First-principles data

With DFT (PBE), we obtain for IrMn3 (P63/mmc) ([1-100] axis strained uniaxially by +1.5%) a cell volume per atom of 11.8 Å³/atom.
When unstrained SiO2 (C2221) is measured, the volume is 15.08 Å³/atom (diffraction). Calculations on orthorhombic tridymite (SiO2) (C2221) ([100] axis strained uniaxially by -0.75%) with DFT (PBE) yield a cell volume per atom of 15.5 Å³/atom.
Calculations on AlInCdO4 (R3m) ((0001) biaxial strain, ε = +0.75%) with SevenNet-l3i5 (machine-learned potential) yield a strain-induced change in total energy of 0.936 meV/atom and an average in-plane normal stress (+ tensile, − compressive) of 1.552 GPa.
With r2SCAN meta-GGA, we obtain for L11 CuNi (R-3m) a density of states N(E) averaged over approximately EF ± 0.2 eV of 0.800 states/eV per atom and an average band velocity magnitude at EF of 3.699 10⁵ m/s.
Calculations on NiHgPd2O4 (C2/m) with DFT-LDA yield a formation energy of -0.64 eV/atom.
Calculations on InScN2 (P4/mmm) with r2SCAN meta-GGA yield a bulk modulus B0 of 198 GPa.
With DFT-LDA, we obtain for CsPbBr3 (Amm2) a CBM effective mass of 0.21 m₀.
When Li2SiO3 (Cmc21) is measured, the refractive index is 1.591 (at 589 nm, least principal value, quoted from Merwin in Kracek). Calculations on Li2SiO3 (Cmc21) with DFT-LDA yield a minimum optical phonon frequency ω_min at the Γ point (imaginary modes negative) of 206.9 cm-1, a mean clamped-ion dielectric constant of 2.742 and a long-wavelength refractive index n∞ averaged over polarisation directions of 1.656.
With r2SCAN+D3(BJ)-ATM, we obtain for Al2NP (R3m) (-0.8% uniaxial strain along [1-100]) a strain-induced change in total energy of 0.513 meV/atom and a uniaxial stress (tension positive) of -1.419 GPa.
With DFT (PBEsol), we obtain for Zr2ZnMgO6 (R3) a cell volume per atom of 11.5 Å³/atom.
Calculations on Pr2Fe6Sn3 (Amm2) with DFT (PBE) yield a cell volume per atom of 19.6 Å³/atom.
Calculations on GaAlAsSb (P3m1) with HSE06@PBE yield a calculated Eg (direct) of 0.743 eV.